HSE06@PBE gives HgZnS2 (R3m) a calculated band gap of 1.40 eV.
HSE06 gives zinc-blende SiGe (F-43m) a calculated band gap of 1.19 eV. In experiments on Si0.5Ge0.5 (alloy, amorphous), the optical gap is 1.45 eV (film, hydrogenated a-Si,Ge:H, about 50 at.% Ge, glow discharge, Tauc plot).
PBEsol predicts that the (11-20) surface of hexagonal KNbS2 (P63/mmc) (3.4 Å thick) has a calculated band gap of 0.00 eV.
PBEsol+D3(BJ) predicts that Mg2CdHg3S6 (Cm) has a calculated band gap of 0.50 eV.
PBE+D3(BJ) predicts that rhombohedral ScNbPTe2 (R3m) has a calculated band gap of 0.00 eV.
HSE06@PBE predicts that a sheet of Sb2S3 (R-3m) (3 layers) has a calculated band gap of 0.72 eV. As measured, bulk Sb2S3 (orthorhombic) has a band gap of 1.7 eV (0 K, approximate).
r²SCAN predicts that TaMoIr2Si2 (Pmc21) has a calculated band gap of 0.00 eV.
r²SCAN predicts that the (100) surface of melilite-type La2Si3N4O3 (7.8 Å thick) has a calculated band gap of 2.09 eV.
rSCAN gives Sc2InGaN4 (Pmm2) a calculated band gap of 2.03 eV.
HSE06@PBE gives the (110) surface of cubic boron nitride (F-43m) (11.5 Å thick) a calculated band gap of 3.95 eV. In the lab, bulk BN (cubic, F-43m) shows a band gap of 6.4 eV.
HSE06@PBE gives monoclinic InGaSeTe (Cm) a calculated band gap of 0.63 eV.
TPSS gives cubic Nb6AlIn (Pm-3) a calculated band gap of 0.00 eV.
r²SCAN predicts that the (11-20) surface of TaAl (P-6m2) (7.3 Å film) has a calculated band gap of 0.00 eV. Experimentally, bulk TaAl (phase not stated) has a band gap of 0 eV (metallic, no gap).
LDA predicts that the (010) surface of monoclinic Y2Sc3AlN6 (C2/m) (14.6 Å thick) has a calculated band gap of 0.37 eV.
PBE predicts that Sr2Ca2AsPBr2 (I4/mmm) has a calculated band gap of 0.00 eV.
LDA predicts that a free-standing 2D crystal of 2H-tungsten(IV) telluride (N = 2 layers) has a calculated band gap of 1.03 eV. In experiments on WTe2 (1T', 6-layer polytype), the band gap is 0.06 eV (quantum spin Hall monolayer on bilayer graphene/6H-SiC, scanning tunneling spectroscopy).
HSEsol gives the (11-20) surface of rhombohedral germanium(II) telluride (10.6 Å thick) a calculated band gap of 0.97 eV. As measured, bulk GeTe (R3m) has an optical gap of 0.8 eV (crystalline, approximate absorption edge, probably Burstein-shifted above the true gap).
r²SCAN+D4 predicts that a free-standing 2D crystal of monoclinic BiSbTe3 (P2/m) (N = 2 layers) has a calculated band gap of 0.73 eV.
rSCAN gives orthorhombic Ca12SiGe3O4 (Pmm2) a calculated band gap of 0.32 eV.
mBJ predicts that monoclinic HfGeSi4N8 (Pm) has a calculated band gap of 3.77 eV.
PBEsol+U predicts that tetragonal strontium titanium trioxide has a calculated band gap of 2.23 eV. In the lab, it shows a band gap of 3.22 eV (perovskite, single crystal, 8 K, photoluminescence).
LDA predicts that orthorhombic TiNbB2 (Amm2) has a calculated band gap of 0.00 eV.
revPBE predicts that monoclinic InGa2Al3P6 (Cm) has a calculated band gap of 1.63 eV.
PBE gives monoclinic Ag2AlGaO4 (P2/m) a calculated band gap of 1.13 eV.